Li2Mg30Zn8O39 in P4/mmm / r2SCAN / elastic shear modulus: 114 GPa / Young's modulus: 277 GPa
Cs2PdTe2 in Pmmn, interstitial H / r2SCAN+rVV10, against HSE06's band edges / donor ionization energy: 0.88 eV / trap depth of the deepest defect level, relative to the nearest band edge: 0.40 eV / formation energy of H_i⁺ at the VBM: 1.16 eV
ZnGa4As4Te in I-4, neutral missing Zn atom (v_Zn), Zn-rich / r2SCAN / E_form: 2.80 eV
Mg3Rh2Pd2Pb(104) surface in P4/mmm / r2SCAN / surface energy σ: 1.12 J/m2
La3Pd4Se in P4/mmm / r2SCAN / formation enthalpy: -1.16 eV per atom
Cs4K3Mg6F19 in I4/mmm / r2SCAN+rVV10 / elastic shear modulus: 36 GPa / Young's modulus: 91 GPa
MgV2O6 in P-3 / r2SCANh / magnetic moment: 0.00 Bohr magnetons per atom
CuHg2AlTe4 in Pmn21, (100) surface / r2SCAN+rVV10 / surface energy σ: 0.34 J/m2
CsCe6O12 in P-3m1 / r2SCAN / incompressibility: 130 GPa
SrAs2O6 in P6_3/mcm / HSE06 / cell volume per atom: 12.4 Å^3/atom
AuAlS2 in R-3m / r2SCAN+rVV10 / elastic shear modulus: 32 GPa / Young's modulus: 86 GPa
Na5In2Ga3O10 in C2/m, missing Na atom (v_Na) / the study of a defect (r2SCAN+rVV10, against HSE06's band edges, with one trapped carrier's self-interaction removed) / energy of formation of the defect with the Fermi energy at the gap centre, in the growth limit that favours it: 0.71 eV
MgTa2O6 in P-31m / HSE06 / calculated energy gap: 5.16 eV; vs experiment: MgTa2O6 (P42/mnm): band gap = 4.28 eV (absorption edge in optical transmission)
Au2Hf2Ti2N3(0001) surface in P-3m1 / r2SCAN / surface energy σ: 1.03 J/m2
WMo2Se6(001) surface in Cmcm / r2SCAN / surface energy σ: 0.04 J/m2
CuAu-ordered CuAlSe2 in P-4m2 / HSE06 / calculated direct band gap: 1.95 eV; vs experiment: CuAlSe2 (I-42d): band gap = 2.7 eV
HfVO3 in R-3, ion: O, by: vacancy, directions: 3 / HSE06 (on a learned potential's structures, which DFT didn't relax again where its forces were small, with any size correction from that potential's own relaxations, and in HSE06's lattice) (remark: here with no correction for the supercell's size) / HSE06 hybrid-functional 3D percolation barrier for oxygen vacancy hopping: 1.55 eV
CsV3O8 in P2_1/m / HSE06 / calculated energy gap: 3.47 eV
KMg4As3 in P4/mmm / r2SCAN / formation enthalpy: -0.79 eV per atom
Cu5TeS2 in Cmc21, element: Cu, temperature: 600, vacancies: 0 / PET-MAD corrected by r2SCAN, by classical dynamics / log Dtr (or upper bound) for Cu in the ideal lattice at T = 600 K: -5.17 log₁₀ of cm²/s / activation energy of copper self-diffusion in the defect-free crystal from molecular dynamics with a DFT-corrected interatomic potential: 0.23 eV
La4GeS2(012) surface in Cmcm / r2SCAN / surface energy σ: 0.79 J/m2
BaRuIn3 in Pm-3m / r2SCAN / cell volume per atom: 27.9 Å^3/atom
LiMgZnAlS4(110) surface in I-4 / r2SCAN / surface energy σ: 0.65 J/m2
Sr2CaSbBO3 in P6_3/m / r2SCAN / incompressibility: 58 GPa
SrAl2O4 in P21 / r2SCANh / calculated energy gap: 5.80 eV; vs experiment: optical gap = 6.5 eV (onset of fundamental absorption in VUV spectra)
CuScTi4O10 in C2/m / r2SCAN+U / magnetic moment: 0.00 Bohr magnetons per atom
MgAl2Se4 in I-4 / the study of doping limits (r2SCAN+rVV10, against HSE06's band edges) / lowest Fermi level attainable by p-type doping, referenced to the VBM: 1.09 eV / CBM energy minus n-type Fermi-level pinning energy: 0.58 eV
Na2Ba3HgPo2Te2 in P4/nmm / G0W0 with spin-orbit coupling / calculated energy gap: 1.53 eV
BaAlSi in P-6m2 / r2SCAN / mass density: 3.82 g/cm3 / ΔE vs. competing phases: -30 meV per atom / energy of cohesion: 3.90 eV per atom / density of states at the Fermi level: 0.46 per eV per atom
Ge2Si in Cmcm / r2SCAN / cell volume per atom: 21.8 Å^3/atom
spinel Li2MgTi3O8 / PBEsol / formation enthalpy: -2.90 eV per atom
La3GeTe2 in I4/mmm / r2SCAN / elastic shear modulus: 30 GPa / Young's modulus: 77 GPa